Calculated properties

## rubidium tetrafluoroaluminate (P4/mmm)
r2SCAN results
hull distance: 0.0 meV/atom
cohesive energy of the solid: 4.96 eV per atom
crystallographic density D_x: 3.73 g/cc

## Ga₄AsP₃ (P4̄3m), negative charge carriers (e⁻)
r2SCAN + spin-orbit coupling results
Seebeck coefficient at 300 K and a carrier concentration of 1e+18 cm⁻³: -356 μV K⁻¹
Seebeck coefficient at 300 K and a carrier concentration of 1e+19 cm⁻³: -174 μV K⁻¹
Seebeck coefficient at 300 K and a carrier concentration of 1e+20 cm⁻³: -83 μV K⁻¹
Seebeck coefficient at 300 K and a carrier concentration of 1e+21 cm⁻³: -59 μV K⁻¹

## NaSrFeF₆ (sodium strontium iron fluoride) (P2₁2₁2₁)
r2SCAN+U results
specific heat c_v at 298 K: 0.692 kJ/(kg K)

## ZnB4O7 (Cmcm), at 600 K
r2SCAN results
median mean free path of heat carriers: 32 nm
median phonon group velocity (heat-carrying modes): 5.1 km s⁻¹
median heat-carrier lifetime: 5.9 ps

## HfCuSiAs (P4/nmm)
r2SCAN results
median phonon energy weighted by contribution to the resistivity at 77 K: 15 meV

## YGaI (yttrium gallium iodide) (P3̄m1), negative charge carriers (e⁻)
r2SCAN + spin-orbit coupling results
remark: The undoped crystal's own electrons and holes change the coefficient by 10 μV/K or more up to 10²⁰ per cm³ at 300 K, up to 10²¹ at 600 K and up to 10²¹ at 900 K, and the second set's often at heavier doping and lower temperature too. Those values hang on the overlap, and on giving electrons and holes the same relaxation time. r2SCAN can close a real gap. HSE06 gives these bands no gap
highest power factor normalised by the relaxation time at 300 K: 6.5 ×10¹⁰ W/(m K² s)
highest power factor normalised by the relaxation time at 600 K: 16 ×10¹⁰ W/(m K² s)
highest power factor normalised by the relaxation time at 900 K: 26 ×10¹⁰ W/(m K² s)

## Rb₃AsSe₄ (Pnma)
r2SCAN+rVV10 results
highest phonon frequency ω_max: 305 cm^-1
maximum ω_LO(Γ): 305 cm^-1
DOS-weighted average phonon frequency ω_av: 112 cm^-1
Debye temperature Θ_D based on the mean phonon frequency ⟨ω⟩: 214 K
max. phononic bandgap width: 72 cm^-1
phonon zero-point energy E_ZP: 20.8 meV/atom

## actinium oxychloride (P4/nmm)
r2SCAN results
wavenumber ν̃ of the most intense IR line: 294 cm^-1
highest infrared intensity among the vibrational modes: 1054 km/mol
total intensity of the IR-active modes: 1650 km/mol
wavenumber of the highest-lying longitudinal polar phonon: 512 cm^-1

## Er3CrS6 (Pnnm), at 600 K
r2SCAN results
median mean free path of heat carriers: 10 nm
median phonon group velocity (heat-carrying modes): 2.3 km s⁻¹
median heat-carrier lifetime: 4.6 ps

## Nb-Ni compound NbNi₃ (Pmmn)
r2SCAN results
rms vibrational amplitude of Nb in the a direction at 298 K: 0.062 angstrom
u_rms(Nb) along b at 298 K: 0.060 angstrom
rms displacement of Nb along c at 298 K: 0.061 angstrom
rms vibrational amplitude of Ni in the a direction at 298 K: 0.069 angstrom
u_rms(Ni) along b at 298 K: 0.067 angstrom
rms displacement of Ni along c at 298 K: 0.068 angstrom

## marcasite-type nickel diselenide
r2SCAN results
nickel phonon band centre: 162 cm^-1
selenium phonon band centre: 160 cm^-1

## ScInS3 (Cmc21)
r2SCAN+rVV10 results
formation enthalpy: -1.44 eV per atom

## NiAs-type CuSn (P63/mmc)
r2SCAN results
Δa/a (%) per 1% ΔV/V: 0.34
Δc/c (%) per 1% ΔV/V: 0.33

## Al8C3N4 (R-3m)
r2SCAN results
mean atomic volume: 11.0 Å³ per atom
observed: volume = 10.93 Å³/atom (diffraction)

## Cu2GeTe3 (Imm2), Ge 3d core level, reference: germanium, in space group 227
r2SCAN results
binding energy E_B (E_F = 0): 29.98 eV
core-level binding energy shift: 0.62 eV
initial-state BE shift: 1.04 eV
final-state contribution to the CLS: -0.42 eV

## TlSb4F13 (I-4), electrons
HSE06 + spin-orbit coupling results
(PF/τ)_max (300 K, abs(S) ≥ 100 μV/K): 6.0 ×10¹⁰ W/(m K² s)